DFT results

Within rVV10, trigonal InGa7Se6S2 (P3m1, #156) (remark: without LO-TO splitting) is found to have a maximum zone-center phonon frequency (no LO-TO splitting) of 303 cm-1.
tetragonal CuAgSn (P4/nmm, #129) (cell parameters taken from CuInSn) was studied in r²SCAN, where its DOS near EF (about ±0.2 eV) equals 0.416 states/eV per atom, its direction-averaged Drude plasma frequency equals 7.461 eV, its intraband plasma energy for polarisation parallel to the basal plane equals 7.828 eV, its Drude plasma energy ħω_p along the c axis equals 6.667 eV, its product of resistivity and electron mean free path, averaged over directions equals 9.787 10⁻¹⁶ Ω m² and its bulk resistivity × MFP, basal plane equals 8.839 10⁻¹⁶ Ω m².
Within HSE03, Ni8Sn (I4/mmm) (+3% biaxial strain in the (001) plane, other dimensions held) (remark: doubtful: it relaxed to a cell whose proportions differ from the given one's by over 8%) is found to have a magnetization M of 0.62 μB per atom.
SnGeSi (C2/m) (-2.4% biaxial strain in the (100) plane, other dimensions held) was studied in PET-OMAD-S (machine-learned potential) (remark: without LO-TO splitting), where its maximum zone-center phonon frequency (no LO-TO splitting) equals 470 cm-1.
Within PBEsol+SOC, monoclinic Au4MnCu (P2/m, #10) is found to have a magnetization M of 0.70 μB per atom.
ZrNbSi (Ima2) (on the lattice of ZrWSi) was studied in HSE, where its theoretical band-gap energy equals 0.00 eV.
hexagonal RuB (P-6m2, #187) (ε_biax = +1% in the (10-10) plane) was studied in SG4, where its DOS near EF (about ±0.2 eV) equals 0.268 states/eV per atom, its mean carrier speed at the Fermi energy equals 6.704 10⁵ m/s, its elastic strain energy equals 4.277 meV per atom and its direction-averaged in-plane stress σip (positive for tension) equals 6.946 GPa.
Within r²SCAN, orthorhombic NbWAu2 (Pmmm, #47) (cell parameters taken from NbWIr2) is found to have a mean nearest-neighbour (NN) spacing of 2.763 Å and a mean Au-site bond distance (CN = 12) of 2.789 Å.
Within rVV10, 3R-NbS2 (R3m) is found to have a volume per atom of 20.0 Å^3/atom.
Ni3Sn-type La3Al (P63/mmc) was studied in r²SCAN, where its enthalpy of formation equals -0.27 eV/atom.
Zr3Au6Fe2Co (C2/m) (on the lattice of Zr3Ir6Fe2Co) was studied in BEEF-vdW, where its DOS near EF (about ±0.4 eV) equals 0.602 states/eV per atom.
Within GGA-PBEsol, orthorhombic Pt3Au6ZnHg2 (Cmm2, #35) (ε_biax = -2% in the (100) plane) is found to have a volume per atom of 16.6 Å^3/atom.
Within HSE, rhombohedral Sr2PdPt (R3m, #160) (cell parameters taken from Sr2PdCu) is found to have a min. optical phonon freq. at Γ (imag. as negative) of 75.32 cm-1.
Within TASK, Pb4S2SeTe (R3m) (remark: doubtful) is found to have an electron effective mass m* of 0.19 mₑ.
Within LDA, wurtzite ZnS is found to have a volume per atom of 18.6 Å^3/atom. In the lab, it shows a volume of 19.81 Å³/atom (diffraction).
rhombohedral InAlPAs (R3m, #160) (ε_biax = +1% in the (0001) plane) was studied in GGA-PBEsol, where its elastic strain energy equals 2.144 meV per atom and its direction-averaged in-plane stress σip (positive for tension) equals 1.435 GPa.